Within PBEsol, the half-Heusler TaFeSb (1 1 0) surface (F-43m) (8.3 Å thin film) is found to have a work function Φ of 4.3 eV. Within PBEsol, a (100) film of TaGa2Al (about 8 Å thick, with Sn for the outermost Al) is found to have a work function Φ of 4.4 eV. Experimentally, TaS2 (P63/mmc) has a work function of 5.6 eV. Within LDA, a two-dimensional (2D) nanosheet of 3R-tantalum disulphide (1 ML) is found to have a work function Φ of 6.2 eV. Within PBEsol, the LiIn (1 1 0) surface (Pm-3m) (18.9 Å thin film) is found to have a work function Φ of 3.6 eV. the NbW (0 1 0) surface (Cmmm) (6.7 Å thin film) was studied in r2SCAN, where its work function Φ equals 4.8 eV. the TaWMo2 (1 1 0) surface (Fm-3m) (4.5 Å thin film) was studied in r2SCAN+SOC, where its work function Φ equals 4.5 eV. Within LDA, a (110)-cut slab of CrCo (roughly 9 Å in thickness, corresponding to a {100} face of the cubic parent) is found to have a work function Φ of 4.9 eV. Within WC, the (110) surface of Fe2PtNi (Pmmm) (6.4 Å film) is found to have a work function Φ of 5.0 eV. In the lab, CrSi2 (P6222) shows a work function of 3.78 eV. the chromium disilicide (1 1 0) surface (I4/mmm) (10.9 Å thin film) was studied in PW91 (remark: doubtful), where its work function Φ equals 4.2 eV. Within PBEsol, the PtPdSi2 (1 0 0) surface (Pmn2_1) (7.1 Å thin film) is found to have a work function Φ of 4.8 eV. the ordered Hf0.5Ti0.5Si2 (0 0 1) surface (C2/m) (12.8 Å thin film) was studied in r2SCAN, where its work function Φ equals 4.8 eV. Within PBEsol, the (010) surface of TiTaAl4 (Amm2) (3.9 Å film) is found to have a work function Φ of 4.3 eV.